Formula & Space group & Case & Functional & Remark & Result & experiment \\
\hline
ordered Mg0.25Hg0.25Zn0.5S0.75Se0.25 & Cm, monoclinic & - & hybrid DFT (HSE06) & - & theoretical minimum direct energy gap 2.125 eV; orientationally averaged effective hole mass (harmonic average) 0.418 m0 & - \\
Hg2MgTe3 & Cmc21, orthorhombic & - & DFT (r2SCAN) & - & average volume per atom 34.9 A^3/atom & - \\
2H-tungsten(IV) selenide & - & applied [1-100]–[11-20] shear of +3.38% & DFT (PBEsol) & - & orientationally averaged effective hole mass (harmonic average) 0.885 m0 & WSe2 (1H monolayer, P63/mmc): hole mass = 0.4 m_e (monolayer, doped, scanning SET compressibility) \\
GaTlSSe & P3m1, trigonal & - & HSE06+D3 & - & unit-cell parameter a 3.833 angstrom; c 8.236 angstrom; calculated density 6.103 g/cm³; average nearest-neighbour interatomic distance 2.518 angstrom; minimum first-shell coordination distance d_min of Se 2.651 angstrom; maximum first-shell bond length around selenium 2.651 angstrom & - \\
Pd3Co & P63/mmc & +1.5% biaxial strain in the (0001) plane & DFT (PBEsol) & - & strain-induced change in total energy 6.287 meV/atom; average in-plane stress (tensile positive) 4.562 GPa & - \\
SnAu2Sb & P4/mmm, tetragonal & [110] axis strained uniaxially by -0.8% & hybrid DFT (HSE06) & - & N(E) within ~0.2 eV of E_F 0.378 states/eV per atom; mean magnitude of the group velocity on the Fermi surface 12.57 10⁵ m/s & - \\
Mo14NbCu & Cmmm, orthorhombic & at 6 gigapascals & DFT (r2SCAN) & - & N(E) within ~0.4 eV of E_F 0.618 states/eV per atom & - \\
CuFe2Zr3 & P4/mmm, tetragonal & - & SevenNet-l3i5 (machine-learned potential) & - & compression modulus 131 GPa & - \\
Ni2TiTa & P4/mmm, tetragonal & - & LAK & - & N(E) within ~0.2 eV of E_F 1.270 states/eV per atom; mean magnitude of the group velocity on the Fermi surface 3.029 10⁵ m/s & - \\
ordered SnTe0.25S1.75 & P3m1, trigonal & biaxially strained by +1.5% in the (0001) plane & r2SCAN-L & doubtful & orientationally averaged effective hole mass (harmonic average) 0.603 m0 & - \\
ordered In0.5Ga0.5As0.25Sb0.75 & R-3m, rhombohedral & - & DFT (PBEsol) & doubtful & N(E) within ~0.2 eV of E_F 0.567 states/eV per atom & - \\
Fe7Pd9 & I4/mmm & - & EAM (force field) & not the ground state; doubtful: it relaxed to a cell whose proportions differ from the given one's by over 8% & average volume per atom 13.5 A^3/atom & - \\
ZnPd2Ba & Pmmn, orthorhombic & - & hybrid DFT (HSE06) & - & theoretical bandgap 0.00 eV & - \\
ordered Tl2Si0.5Ge0.5S5 & P1, triclinic & - & DFT (PBEsol) & - & electron effective mass 0.21 m0 & - \\
Pt & R-3m & -1% biaxial strain in the (0001) plane & MS2 & - & N(E) within ~0.2 eV of E_F 1.608 states/eV per atom; mean magnitude of the group velocity on the Fermi surface 4.073 10⁵ m/s & - \\
MoVTi3C5 & Cm, monoclinic & - & DFT (r2SCAN) & - & average volume per atom 9.9 A^3/atom & - \\
YScAu2Cd2 & P4/mmm & -1.5% biaxial strain in the (110) plane & DFT (r2SCAN) & - & average volume per atom 20.6 A^3/atom & - \\
CaLiBN2 & I-4m2, tetragonal & - & DFT-LDA & - & theoretical bandgap 2.39 eV & - \\
TiScCaBaO6 & F-43m, cubic & with the lattice vectors of BaSrScTiO6 & hybrid DFT (HSE06) & - & theoretical bandgap 0.00 eV & - \\
Cs2SiS3 & C2/m, monoclinic & - & HSE12s & - & theoretical bandgap 4.05 eV & - \\
SnAlFe6 & P4/mmm, tetragonal & - & WC & - & heat of formation -0.07 eV per atom & - \\
magnesium metagermanate ilmenite & - & [1-100] axis strained uniaxially by -0.5% & DFT (r2SCAN) & - & electron effective mass 0.36 m0 & - \\
NbPbO3 & Pm-3m, cubic & - & r2SCAN+rVV10 & - & N(E) within ~0.2 eV of E_F 0.395 states/eV per atom & - \\
NbBiSr2O6 & C2/m, monoclinic & - & DFT (r2SCAN) & - & heat of formation -2.73 eV per atom & - \\